Ni3B2 in Immm, +2% [001] uniaxial strain / r2SCAN / maximum first-shell Ni–neighbour separation r_max 2.770 Å / ⟨ε_⊥⟩ -0.546 %
NiTa2Br12 in P-1 / rVV10 (remark: without LO-TO splitting) / ω_max(Γ) 245 cm-1
ScWN3 in Pmc21 / r2SCAN / hole eff. mass (directional harmonic avg.) 0.937 m_0 / median energy of optical transitions 5.069 eV
LaSeBr in Pnma / PBEsol / mean atomic volume 26 Å3/atom
CoNiCu3Al5 in P4mm / vdW-DF-C09 / magnetic moment 0.0 μ_B/atom
Tl2TaSBr5 in I4mm / r2SCAN / formation energy from the elements -1.1 eV atom⁻¹
Cs2NaZnF6 in Fm-3m, ε_biax = +0.5% in the (111) plane / HSE03+SOC (remark: doubtful: the average over energy may be far from the value at the Fermi level itself, and can even change the other way) / DOS near E_F (about ±0.2 eV) 0.875 states/eV per atom
BaCu2Bi4 in Cmmm, ε_biax = +0.8% in the (010) plane / r2SCAN+D3(BJ) / cell length a 4.655 Å / lattice parameter b 18.09 Å / c 4.686 Å / calculated density 9.262 g/cm³ / ⟨d_NN⟩ 2.857 Å / smallest first-neighbour distance of copper 2.548 Å
Ba4AsCl5 in Immm / MACE-MPA-0 (machine-learned potential) (remark: without LO-TO splitting) / ω_max(Γ) 178 cm-1
AgF2 in Immm, ε_biax = +1.5% in the (010) plane / vdW-DF-cx / mean atomic volume 14 Å3/atom; vs experiment: unstrained AgF2 (Pbca): volume 13.80 Å³/atom (diffraction)
CdSnSeTe in P3m1 / r2SCAN+rVV10 / mean atomic volume 32 Å3/atom
LiAgCrO4 in I-4 / HSE06 / conduction-band effective mass 2.05 m_0
Zn2GePbP4 in I-4 / r2SCAN0 / computed band gap E_g 1.8 eV
Ga2TeSe4 in C2/m / vdW-DF3-opt2 (remark: doubtful: it includes the strain energy of another functional's geometry) / formation energy from the elements -0.4 eV atom⁻¹
Fe7Ni2 in P-3m1 / SevenNet-l3i5 (machine-learned potential) / Hill-averaged shear modulus G_H 52.55 GPa / VRH Young's modulus 132.6 GPa / elastic stiffness constant C11 198.1 GPa / elastic stiffness constant C12 58.62 GPa / elastic stiffness constant C13 28.73 GPa / elastic stiffness constant C33 207.3 GPa
Co2Ni2CuAl5 in P2/m / SevenNet-l3i5 (machine-learned potential) / Hill-averaged shear modulus G_H 43.89 GPa / VRH Young's modulus 120.4 GPa / polycrystalline Poisson's ratio ν (Hill average) 0.371 / speed of sound (longitudinal, polycrystalline) 6.001 km/s / S-wave velocity of the polycrystalline material 2.715 km/s / Debye characteristic temperature from elastic data 397.1 K
CdSnHg4Zn2Te8 in Cm / r2SCAN / conduction-band effective mass 0.09 m_0
LaYAl2O6 in Imm2, -1.6% [100] uniaxial strain / r2SCAN / E_strained − E_unstrained 3.188 meV atom⁻¹ / uniaxial normal stress (compression negative) -5.858 GPa
CaMgS2 in Pmmn / r2SCAN / formation energy from the elements -1.9 eV atom⁻¹
HoSCl in Pmmn, at p = 2 GPa / rev-vdW-DF2 / magnetic moment 1.3 μ_B/atom
Fe2Si in P-3m1 / HSE06 / magnetic moment 1.5 μ_B/atom
L12 TiPd3 / PBEsol / mean atomic volume 14 Å3/atom; vs experiment: volume 13.94 Å³/atom (diffraction)
Al3GaNPAs2 in Cm / MGGAC / median energy of optical transitions 5.780 eV
EuAgTeF in P4/nmm / SOGGA / maximum spin magnetic moment on a single atom 6.630 μB